First-principles data

compound & space group & system & method & remark & result & experimental value \\
\hline
samarium arsenate (SmAsO$_4$) & I4$_1$/a, #88 & - & DFT-PBEsol & - & maximum local spin moment 4.960 μ_B & - \\
HfS₃Se₃SnZr & Cm, no. 8 & at the lattice parameters of HfZrTiS₃Se₃ & PBE0 & doubtful & extinction coefficient k at 589 nm 0.038 & - \\
ordered ZnS$_{0.125}$Se$_{0.25}$Te$_{0.625}$ & Pmm2, #25 & - & DFT-PBEsol & - & E$_{form}$ -0.49 eV per atom & - \\
InAgCdMgS$_4$ & Cm, #8 & [001]–[010] shear strain: +1.8% & DFT-r2SCAN & - & median optical transition energy 6.116 eV; energy difference ΔE with respect to the unstrained lattice 0.398 meV per atom; σ$_{shear}$ 0.295 GPa & - \\
Pt$_5$Co$_6$Ti & Cmmm, #65 & - & DFT-r2SCAN & doubtful & theoretical band gap 0.00 eV & - \\
ordered BeGeP$_{1.5}$Sb$_{0.5}$ & C2, #5 & - & DFT-PBEsol & - & E$_{form}$ -0.15 eV per atom & - \\
C$_8$H$_{14}$O$_4$ & P1, #1 & -1% (010) biaxial strain & r2SCAN+D3(BJ) & - & mean in-plane normal stress in the tension-positive convention -0.162 GPa & - \\
Ca4SeTe3 & Cmmm & - & PET-MAD-S 1.6 (machine-learned potential) & - & shear modulus (VRH average) 28.05 GPa; polycrystalline Young's modulus (Hill) 68.87 GPa; Voigt-Reuss-Hill Poisson ratio ν$_{VRH}$ 0.228; isotropic aggregate V$_P$ 4.365 km/s; polycrystalline shear wave velocity 2.592 km/s; elastic Debye temperature θ$_D$ 272.2 K & - \\
HgCd$_5$S$_5$Te & P3m1, #156 & - & Stillinger-Weber (force field) & without LO-TO splitting & highest optical phonon frequency at Γ 370 cm⁻¹ & - \\
Mn$_2$GaLiO$_6$ & R3, #146 & spin-polarized, FM & r2SCAN0 & - & total magnetic moment per atom 0.60 μB/atom & - \\
TaWO4 & Pmn21 & - & DFT-r2SCAN & - & cell volume per atom 11.4 Å^3/atom & - \\
VWTa$_2$Te$_8$ & P3m1, #156 & +0.8% (0001) biaxial strain & rev-vdW-DF2 & doubtful & total magnetic moment per atom 0.07 μB/atom & - \\
CuInBr4 & I-4 & - & DFT-PBEsol & - & conduction-band effective mass 0.34 m_0 & - \\
Cu6SnWSe8 & F-43m & - & DFT-r2SCAN & - & cell volume per atom 22.5 Å^3/atom & - \\
BaIn4O7 & Pmmn & - & SevenNet-l3i5 (machine-learned potential) & without LO-TO splitting & highest optical phonon frequency at Γ 566 cm⁻¹ & - \\
SnCs$_2$Br$_4$I$_2$ & I4/mmm, #139 & - & DFT-PBEsol & - & theoretical min. direct gap 0.610 eV & SnCs2Br4I2 (alloy, Fm-3m): band gap = 1.63 eV (film, from diffuse reflectance spectra) \\
NbFeBiSrO$_6$ & R3, #146 & -2.25% (0001) biaxial strain & mBEEF & - & total magnetic moment per atom 0.40 μB/atom & - \\
VTiGe$_2$Si$_2$ & F222, #22 & - & PET-OMat-S (machine-learned potential) & - & lowest ω$_{opt}$(Γ) (< 0 if imaginary) 120.3 cm⁻¹ & - \\
ordered In$_{0.5}$Al$_{0.5}$P$_{0.5}$Sb$_{0.5}$ & Pmc2$_1$, #26 & - & PET-OMAD-S (machine-learned potential) & - & bulk modulus B$_0$ 58 GPa & - \\
thortveitite-type magnesium pyroarsenate & - & under uniaxial strain of -1% in the [010] direction & DFT-r2SCAN & - & median optical transition energy 11.23 eV; energy difference ΔE with respect to the unstrained lattice 0.504 meV per atom; σ (uniaxial, tension positive) -1.165 GPa & - \\
silicon carbide (SiC) & P3m1, #156 & - & DFT-r2SCAN & - & elastic stiffness coefficient c$_{33}$ 549.5 GPa; elastic stiffness coefficient c$_{44}$ 134.6 GPa; Voigt-Reuss-Hill Poisson ratio ν$_{VRH}$ 0.172; isotropic aggregate V$_P$ 12.10 km/s; polycrystalline shear wave velocity 7.618 km/s; elastic Debye temperature θ$_D$ 1134 K & SiC (phase not stated): longitudinal speed of sound = 11.6 km/s, transverse speed of sound = 7.57 km/s (typical polycrystalline ceramic, density 3.16 g/cm3), Debye temperature = 1200 K (298 K); SiC (α (mainly 6H), P63mc): Poisson's ratio = 0.16 (ceramic, hot-pressed, Al-based sintering aid, ultrasonic wave speeds) \\
Y$_5$O$_7$ & C2/m, #12 & - & DFT-r2SCAN & - & theoretical density 5.642 g/cm3; mean nearest-neighbour (NN) spacing 2.271 Å; cell length a 11.00 Å; b lattice parameter 3.252 Å; lattice constant c 9.521 Å; β (conventional cell) 105.9 degrees & - \\
VFe2 & I4/mmm & - & OFR2 & doubtful & E$_{form}$ -0.15 eV per atom & - \\
Zn$_5$Cu & Cmmm, #65 & - & MACE-MPA-0 (machine-learned potential) & - & lowest ω$_{opt}$(Γ) (< 0 if imaginary) 84.07 cm⁻¹ & - \\